{"formula": "SnSi2O6", "sg": "#21", "xc": "MACE-MPA-0 (machine-learned potential)", "mean atomic volume [A^3/atom]": 16.5}
{"formula": "TaMoS2Te2", "sg": "P3m1", "xc": "optB88-vdW", "mean atomic volume [A^3/atom]": 23.0}
{"formula": "ZrTaC2", "sg": "#25", "case": "biaxially strained by -1% in the (010) plane", "xc": "DFT-PBE", "mean atomic volume [A^3/atom]": 12.4}
{"formula": "L12 Ni3Fe", "sg": "#221", "xc": "optB88-vdW", "mean atomic volume [A^3/atom]": 11.1, "measured": "volume 11.14 Å³/atom (diffraction)"}
{"formula": "Ru2CoNi", "sg": "R-3m", "xc": "MACE-MPA-0 (machine-learned potential)", "mean atomic volume [A^3/atom]": 12.6}
{"formula": "Cd2Zn3Se4Te", "sg": "#44", "case": "biaxially strained by +1.5% in the (001) plane", "xc": "Stillinger-Weber (force field)", "mean atomic volume [A^3/atom]": 26.1}
{"formula": "CaAl2HfO6", "sg": "#123", "case": "at a pressure of 6 GPa", "xc": "DFT-PBE", "mean atomic volume [A^3/atom]": 9.7}
{"formula": "cubic zirconium nitride", "xc": "DFT-r2SCAN", "mean atomic volume [A^3/atom]": 12.1, "measured": "volume 11.99 Å³/atom (diffraction)"}
{"formula": "FeV2O6", "sg": "#12", "xc": "DFT-PBEsol", "mean atomic volume [A^3/atom]": 12.6}
{"formula": "CdMg2SeTe2", "sg": "P3m1", "xc": "DFT-PBEsol", "mean atomic volume [A^3/atom]": 31.2}
{"formula": "α-quartz SiO2", "sg": "P3221", "xc": "rigid-ion Morse (force field)", "mean atomic volume [A^3/atom]": 12.7, "measured": "volume 13.03 Å³/atom (diffraction)"}
{"formula": "InGaPSb", "sg": "#25", "xc": "PET-OMat-S (machine-learned potential)", "mean atomic volume [A^3/atom]": 28.2}
{"formula": "SnGe", "sg": "#69", "case": "biaxially strained by +4.5% in the (001) plane", "xc": "LAK", "mean atomic volume [A^3/atom]": 26.9}
{"formula": "GeSi2O6", "sg": "#5", "xc": "rigid-ion Morse (force field)", "mean atomic volume [A^3/atom]": 13.7}
{"formula": "Ge7Si", "sg": "Amm2", "xc": "GFN1-xTB (tight binding)", "mean atomic volume [A^3/atom]": 24.0}
{"formula": "TaWMo2Si8", "sg": "#47", "case": "biaxially strained by -0.75% in the (100) plane", "xc": "DFT-PBEsol", "mean atomic volume [A^3/atom]": 13.5}
{"formula": "Zr2VNb2N5", "sg": "#160", "xc": "DFT-PBEsol", "mean atomic volume [A^3/atom]": 10.6}
{"formula": "Ag", "sg": "Fm-3m", "xc": "PET-OMat-S (machine-learned potential)", "mean atomic volume [A^3/atom]": 17.9, "measured": "volume 16.87 Å³/atom (diffraction)"}
{"formula": "ReNiP", "sg": "#62", "xc": "DFT-PBE", "mean atomic volume [A^3/atom]": 12.2}
{"formula": "BaCoOSe", "sg": "Cmcm", "case": "+2.4% biaxial strain in the (001) plane", "xc": "PET-OMat-S (machine-learned potential)", "mean atomic volume [A^3/atom]": 22.6}
{"formula": "LiC6", "sg": "P6/mmm", "case": "-3% biaxial strain in the (0001) plane", "xc": "GFN1-xTB (tight binding)", "mean atomic volume [A^3/atom]": 8.1}
{"formula": "TiWRu2", "sg": "P4/mmm", "xc": "MACE-MPA-0 (machine-learned potential)", "mean atomic volume [A^3/atom]": 14.5}
{"formula": "In2B2N3As", "sg": "#160", "case": "at a pressure of 1 GPa", "xc": "rev-vdW-DF2", "mean atomic volume [A^3/atom]": 12.2}
{"formula": "WSeTe", "sg": "#38", "xc": "rev-vdW-DF2", "mean atomic volume [A^3/atom]": 22.9}
{"formula": "GaAl5P3As3", "sg": "#156", "case": "at a pressure of 1 GPa", "xc": "CHGNet 0.3.0 (machine-learned potential)", "mean atomic volume [A^3/atom]": 21.7}
{"formula": "Al2PAs", "sg": "#216", "xc": "PET-OMAD-S (machine-learned potential)", "mean atomic volume [A^3/atom]": 21.6}
{"formula": "ZrSnSSe3", "sg": "#156", "case": "biaxially strained by -1.2% in the (0001) plane", "xc": "r2SCAN+rVV10", "mean atomic volume [A^3/atom]": 24.9}
{"formula": "TlCu2TaS4", "sg": "#40", "case": "biaxially strained by -2.4% in the (001) plane", "xc": "CHGNet 0.3.0 (machine-learned potential)", "mean atomic volume [A^3/atom]": 23.8, "measured": "unstrained TlCu2TaS4 (Ama2): volume 23.07 Å³/atom (diffraction)"}
{"formula": "Cu3Zn2", "sg": "#166", "case": "biaxially strained by +1.5% in the (0001) plane", "xc": "DFT-PBE", "mean atomic volume [A^3/atom]": 13.2}
{"formula": "Zr2N2ClBr", "sg": "Pmm2", "case": "+1.6% biaxial strain in the (001) plane", "xc": "MACE-MPA-0+D3(BJ) (machine-learned potential)", "mean atomic volume [A^3/atom]": 20.9}
{"formula": "Cd2Zr2P3Cl3", "sg": "#12", "case": "ε_[001] = +1%, uniaxial", "xc": "PBE+D3(BJ)", "mean atomic volume [A^3/atom]": 22.5}
{"formula": "MgCu2Se2", "sg": "#115", "case": "ε_[100] = -0.5%, uniaxial", "xc": "rSCAN", "mean atomic volume [A^3/atom]": 19.5}